First-principles data

We ran DFT (LDA) on monoclinic B6AlSb7 (space group Cm, monoclinic) (+2.4% [100] uniaxial strain) (remark: doubtful: the gap is so narrow that the bands may be crossed or inverted) and found that its calculated smallest direct gap is 0.444 eV.

When SrRuO3 (space group I4/mcm) (-0.8% biaxial strain in the (001) plane) is calculated with DFT-PBEsol, the volume is 11.8 Å³ per atom. As measured, unstrained SrRuO3 (Pnma) has a volume of 12.08 Å³/atom (diffraction).

When rhombohedral ordered RuGe0.25Si0.75 (space group R3, rhombohedral) (+3% (0001) biaxial strain) is calculated with WC (remark: doubtful: the gap is so narrow that the bands may be crossed or inverted), the calculated band gap is 0.10 eV.

We ran DFT-PBEsol on α-CsCl (space group Pm-3m, cubic) ((111) in-plane biaxial strain of +1%, no out-of-plane cell relaxation) and found that its mean distance to the nearest neighbour is 3.519 Å, its shortest distance from Cl to its first shell of neighbours is 3.519 Å and its longest distance from Cl to its first shell of neighbours is 3.550 Å.

When rhombohedral NaAsF6 (space group R-3, rhombohedral) is calculated with r2SCAN+rVV10+SOC (remark: doubtful), the hole mass (harmonic mean over directions) is 6.267 m_e.

We ran DFT-PBE on tetragonal ordered Sc0.5Al0.5N (space group P4/mmm, tetragonal) (pressure: 9 GPa) and found that its calculated band gap is 0.65 eV.

When CdHg2S3 (space group P3m1) is calculated with mBJ, the calculated smallest direct gap is 1.118 eV.

When monoclinic VMnO4 (space group P21/c, monoclinic) (+1.6% (010) biaxial strain) is calculated with DFT (LDA), the density of states within about 0.4 eV of the Fermi level is 0.501 states/eV per atom, the spin polarisation near the Fermi level is 7.42 % and the largest spin moment on one atom is 2.826 μB.

We ran DFT (LDA) on rhombohedral GaAgSSe (space group R3m, rhombohedral) and found that its energy of formation is -0.14 eV per atom.

We ran optB88-vdW on trigonal SiSSe (space group P3m1, trigonal) (at the lattice parameters of GeSSe) and found that its calculated smallest direct gap is 1.233 eV.

When monoclinic Ti2ZrHfO8 (space group Cm, monoclinic) (-3% [010] uniaxial strain) is calculated with DFT-HSE06, the calculated band gap is 5.10 eV.

We ran DFT-PBEsol on rhombohedral NiPdSi4 (space group R-3m, rhombohedral) and found that its volume is 14.5 Å³ per atom.

When tetragonal ordered Sn0.5Ge0.25Si0.25 (space group P-4m2, tetragonal) is calculated with DFT-PBE, the energy of formation is 0.10 eV per atom.

When InVCGe (space group R3m) is calculated with PET-OMat-S (machine-learned potential), the elastic constant C44 is 12.25 GPa, the Poisson's ratio (Hill average) is 0.439, the longitudinal speed of sound in a polycrystal is 3.936 km/s, the transverse speed of sound in a polycrystal is 1.298 km/s and the elastic Debye temperature is 163.4 K.

We ran DFT (LDA) on tetragonal HfSiO4 (space group I-4m2, tetragonal) and found that its calculated band gap is 3.84 eV. When HfSiO4 (amorphous) is measured, the band gap is 6.0 eV.

When cubic Ir4InLiO8 (space group F-43m, cubic) (+1% (001) biaxial strain) is calculated with PET-MAD-S 1.6 (machine-learned potential), the energy relative to the unstrained cell is 1.217 meV/atom and the mean in-plane stress, positive in tension is 1.643 GPa.